Computed values

According to Stillinger-Weber (force field), Hg3TeSe2 (Cmc21) (-2% uniaxial strain along [001]) has an E(ε) − E(0) of 2.008 meV atom⁻¹ and a uniaxial stress σ (positive in tension) of -1.055 GPa.
According to PBEsol, Ru₄NiAl₅ (C2/m, No. 12) (fixed Ru₄NiSi₅ cell) has a θD from the mean sound velocity of 594.1 K.
According to PBEsol, CoRhNi10 (I4/mmm) has a N(E) within ~0.4 eV of EF of 1.429 states/eV per atom, a spin polarization near the Fermi level of -56.96 % and a maximum local spin moment of 1.752 Bohr magnetons.
According to PBEsol+DMFT, L10 NiPt (P4/mmm) (-1.2% biaxial strain in the (100) plane) has a maximum long-time d-shell magnetic moment in the paramagnetic phase of 0.295 Bohr magnetons, an instantaneous d-shell moment (maximum over sites) of 1.062 Bohr magnetons and a quasiparticle mass enhancement of 1.578.
At the r2SCAN level, Al5InP2As4 (P3m1) (+1% uniaxial strain along [1-100]) shows a mh* (harmonic average over directions) of 0.319 m₀, an E(ε) − E(0) of 0.821 meV atom⁻¹ and a uniaxial stress σ (positive in tension) of 1.157 GPa.
At the PBEsol level, CsCN (Pmmn, No. 59) shows a volume per atom of 30.2 Å^3/atom.
At the PBEsol level, PdPt3Si4 (P-1) (-1.5% uniaxial strain along [100]) shows a theoretical E_gap of 0.00 eV.
At the HSE06 level, MgLa₂Li₃Al₄ (P4̄m2, No. 115) shows a bulk modulus B0 of 43 GPa.
At the PET-OMat-S (machine-learned potential) level, Ca₂H₃Br (P3̄m1, No. 164) (uniaxial [0001] strain of +0.8%) shows an E(ε) − E(0) of 0.246 meV atom⁻¹ and a uniaxial stress σ (positive in tension) of 0.680 GPa.
At the PET-MAD-S 1.6 (machine-learned potential) level, ScPd₆In₂ (P6̄2m, No. 189) shows a GH of 34.29 GPa, a Young's modulus (Voigt–Reuss–Hill average) of 93.81 GPa, a c11 of 183.6 GPa, a c12 of 112.0 GPa, a c13 of 88.55 GPa and a c33 of 140.0 GPa.
At the LDA level, NaSrSb (P6₃/mmc, No. 194) (uniaxial [11̄00] strain of -0.5%) shows a volume per atom of 29.9 Å^3/atom.
At the r2SCAN level, UAsS (P4/nmm, No. 129) shows a magnetization M of 0.90 μ_B/atom. In experiments on UAsS (P4/nmm), the saturation moment per atom is 0.39 μB (4.2 K, spontaneous moment from easy-axis magnetisation).
At the r2SCAN level, InGa3N2As2 (R3m) (at 4 GPa) (remark: doubtful: the cell's symmetry or starting geometry may have kept it from a lower structure) shows a volume per atom of 17.2 Å^3/atom.
At the MS1 level, Mn₆ZnSnN₂ (P4/mmm, No. 123) shows a theoretical E_gap of 0.00 eV.
According to optB88-vdW, Ti₂Mo₂C₃ (R3̄m, No. 166) has a N(E) within ~0.2 eV of EF of 0.513 states/eV per atom.
According to PET-OMat-S (machine-learned potential), ScPtNiGa (P6₃mc, No. 186) has a heat of formation of -0.81 eV/atom.